Calculated properties

V₃B₄ [Immm, No. 71] was studied in PBEsol (remark: not checked against measurements), where its electron-phonon coupling constant λ equals 0.258, its transport electron-phonon coupling constant λtr along a equals 0.258, its transport electron-phonon coupling constant λtr along b equals 0.269, its λtr,c equals 0.276 and its logarithmic average phonon frequency ω_log equals 43.5 meV.
Within RPBE, LaPd [Cmcm, No. 63] (remark: not checked against measurements) is found to have an electron-phonon coupling constant λ of 0.359, a transport electron-phonon coupling constant λtr along a of 0.358, a transport electron-phonon coupling constant λtr along b of 0.346, a λtr,c of 0.349 and a logarithmic average phonon frequency ω_log of 8.05 meV.
Within r2SCAN + spin-orbit coupling, β1-PdZn (remark: not checked against measurements) is found to have an electron-phonon coupling constant λ of 0.178, a transport electron-phonon coupling constant λtr along a of 0.178, a λtr,c of 0.214 and a logarithmic average phonon frequency ω_log of 13.2 meV.
Within RPBE, CuAl2-type AgIn₂ (remark: not checked against measurements) is found to have an electron-phonon coupling constant λ of 0.837, a transport electron-phonon coupling constant λtr along a of 0.754, a λtr,c of 0.779 and a logarithmic average phonon frequency ω_log of 6.39 meV.
In the lab, Ta (Im-3m) shows an electron–phonon coupling constant of 0.65 (empirical value). α-Ta was studied in r2SCAN + spin-orbit coupling (remark: not checked against measurements), where its electron-phonon coupling constant λ equals 1.00, its transport e-ph coupling strength λtr equals 0.975 and its logarithmic average phonon frequency ω_log equals 12.2 meV.
Within RPBE, C40 NbSi₂ [P6₂22, No. 180] (remark: not checked against measurements) is found to have an electron-phonon coupling constant λ of 0.377, a transport electron-phonon coupling constant λtr along a of 0.374, a λtr,c of 0.341 and a logarithmic average phonon frequency ω_log of 27.1 meV.
cubic Laves phase Al2La [Fd-3m] was studied in RPBE (remark: not checked against measurements), where its electron-phonon coupling constant λ equals 0.705, its transport e-ph coupling strength λtr equals 0.683 and its logarithmic average phonon frequency ω_log equals 14.8 meV.
AlB2-type TaB₂ was studied in RPBE (remark: not checked against measurements), where its electron-phonon coupling constant λ equals 0.998, its transport electron-phonon coupling constant λtr along a equals 0.935, its λtr,c equals 0.997 and its logarithmic average phonon frequency ω_log equals 20.5 meV.
Ca₂Pd₃Ge [R-3m, No. 166] was studied in PBEsol (remark: not checked against measurements), where its electron-phonon coupling constant λ equals 0.193, its transport electron-phonon coupling constant λtr along a equals 0.188, its λtr,c equals 0.208 and its logarithmic average phonon frequency ω_log equals 13.9 meV.
Within RPBE, LuNi4B [P6/mmm] (remark: not checked against measurements) is found to have an electron-phonon coupling constant λ of 0.210, a transport electron-phonon coupling constant λtr along a of 0.197, a λtr,c of 0.212 and a logarithmic average phonon frequency ω_log of 17.4 meV.
AuAl [P21/m] was studied in PBEsol (remark: not checked against measurements), where its electron-phonon coupling constant λ equals 0.365, its xx component of the transport electron-phonon coupling constant λtr (along a) equals 0.369, its transport electron–phonon coupling strength λtr^yy, y along b equals 0.431, its zz element of the transport electron-phonon coupling tensor λtr equals 0.381 and its logarithmic average phonon frequency ω_log equals 10.1 meV.
Experiment gives NbB2 (P6/mmm) an electron–phonon coupling constant of 0.36 (polycrystal, by McMillan's formula, McMillan formula from calorimetric Tc and Debye temperature). Within r2SCAN + spin-orbit coupling, AlB2-type NbB₂ (remark: not checked against measurements) is found to have an electron-phonon coupling constant λ of 0.810, a transport electron-phonon coupling constant λtr along a of 0.772, a λtr,c of 0.822 and a logarithmic average phonon frequency ω_log of 29.9 meV.